Ir3Te8 (space group R-3) by r²SCAN+rVV10 => magnetic moment per atom 0.00 μ_B/atom
orthorhombic Ta$_3$Nb$_2$B$_6$ (space group No. 65), (010) face by DFT (r2SCAN) => surface energy 3.66 J m⁻²
Sr3(AsO4)2 (space group R-3m) by r²SCAN+rVV10 => magnetic moment per atom 0.00 μ_B/atom
orthorhombic Cr$_2$SiO$_4$ (space group No. 70) by r²SCAN+U => net magnetization 0.00 T
CdZnTe2 (space group I-42d) by a photovoltaic cell's simulation (drift-diffusion, with HSE06's gap and AMSET on r²SCAN's bands) => PCE under the lamp 24.7 %, fill factor under lamp illumination 76 %, short-circuit responsivity under the lamp spectrum 450 mA/W, Voc (lamp illumination) 0.72 V
orthorhombic ErNiAl$_4$ (space group No. 63) by DFT (r2SCAN) (remark: 4f moments left out) => magnetic moment per atom 0.00 μ_B/atom
monoclinic Al$_2$VO$_5$ (space group No. 15) by r²SCANh => calculated direct band gap 2.50 eV, D$_{calc}$ 4.22 g cm⁻³, ΔE vs. competing phases 36 meV atom⁻¹
γ-Ca$_2$GeO$_4$ by DFT (r2SCAN) => D$_{calc}$ 3.56 g cm⁻³, ΔE vs. competing phases -34 meV atom⁻¹, cohesion energy 5.58 eV per atom; vs expt.: density 3.53 g/cm³ (γ, olivine type)
MgZn2P2 (space group P-3m1) by AFQMC on cohesion (with the RPA's size correction) => AFQMC cohesive energy 2.67 eV per atom, correlation share of E$_{coh}$ 51.5 %
PbS2 (space group P-3m1) by r²SCAN+rVV10 => bulk modulus K 34 GPa
Mg2ScSbO6 (space group R3) by hybrid DFT (HSE06) => calculated direct band gap 5.90 eV, D$_{calc}$ 4.73 g cm⁻³, ΔE vs. competing phases -5 meV atom⁻¹
trigonal Mn$_2$Ga$_3$ (space group No. 164) by DFT (r2SCAN) => D$_{calc}$ 6.63 g cm⁻³, ΔE vs. competing phases 53 meV atom⁻¹, cohesion energy 3.15 eV per atom, Fermi-level density of states 0.34 per eV per atom
monoclinic InAsTe$_3$ (space group No. 11), orbitals: As In Te by r²SCAN+rVV10 => Te p-orbital character of the CBM in the freestanding monolayer 32 %
cubic Ta$_3$Co$_3$C (space group No. 227) by DFT (PBEsol) => D$_{calc}$ 13.93 g cm⁻³, Fermi-level density of states 0.84 per eV per atom
tetragonal MgHgSn$_2$P$_4$ (space group No. 82) by a photovoltaic cell's simulation (drift-diffusion, with HSE06's gap and AMSET on r²SCAN's bands) => monochromatic cell efficiency η at 638 nm 37.8 %, fill factor under 638 nm laser illumination 82 %, short-circuit current per unit incident power under 638 nm laser illumination 506 mA/W, PV cell open circuit voltage under laser light (λ = 638 nm) 0.91 V
orthorhombic KCu$_2$NbS$_4$ (space group No. 40), (010) face by r²SCAN+rVV10 => IP 4.77 eV
orthorhombic Na$_2$UO$_4$ (space group No. 61) by hybrid DFT (HSE06) => calculated direct band gap 4.08 eV, calculated SOC-corrected band gap 3.48 eV
orthorhombic Ho$_4$InS$_2$ (space group No. 63) by r²SCAN+rVV10 => ΔE$_f$ -1.53 eV per atom
rhombohedral CaLa$_2$GeO$_6$ (space group No. 148) by r²SCAN+rVV10 => magnetic moment per atom 0.00 μ_B/atom
rhombohedral ZnIn$_2$SnO$_6$ (space group No. 146) by r²SCAN+rVV10 => cell volume per atom 11.9 A^3/atom
Magnéli phase V$_7$O$_{13}$ by r²SCAN+U => cell volume per atom 10.1 A^3/atom; vs expt.: volume 9.93 Å³/atom (diffraction)
monoclinic Y$_2$ZrN$_3$ (space group No. 12) by DFT (r2SCAN) => G 147 GPa, Young's modulus 354 GPa
orthorhombic NbMoO$_4$ (space group No. 65) by DFT (r2SCAN) => cell volume per atom 11.8 A^3/atom
orthorhombic MnVO$_4$ (space group No. 74) by DFT (HSE06) => E$_g$ (HSE06 starting point for G₀W₀) 2.79 eV
orthorhombic CaPrNi$_2$O$_6$ (space group No. 31), (100) face by DFT (r2SCAN) => surface energy 1.36 J m⁻²
RbNaPbO3 (space group C2/c), (110) surface by r²SCAN+rVV10 => surface energy 0.54 J m⁻²
Mg6Ge2Si (space group Immm) by r²SCAN+rVV10 => calculated direct band gap 0.66 eV
monoclinic Ni$_5$O$_6$ (space group No. 12) by DFT (r2SCAN) => V$_{avg}$ (vs. Li, lower cutoff 0.05 V) 1.92 V, specific capacity Q for Li at potentials ≥ 0.05 V 826 mAh/g, volumetric change when discharged against lithium to a 0.05 V cut-off 88 %
β-BaZn$_2$As$_2$ (space group No. 139) by r²SCAN+rVV10 => magnetic moment per atom 0.00 μ_B/atom
tetragonal InTe (space group I4/mcm) by r²SCAN+rVV10 => cell volume per atom 32.0 A^3/atom; vs expt.: InTe (Fm-3m): volume 29.22 Å³/atom (diffraction)
orthorhombic NaB$_3$S$_5$ (space group No. 33) by hybrid DFT (HSE06) => calculated electronic band gap 3.72 eV
trigonal SrMg$_2$Bi$_2$ (space group No. 164) by DFT (r2SCAN) => ΔE$_f$ -0.76 eV per atom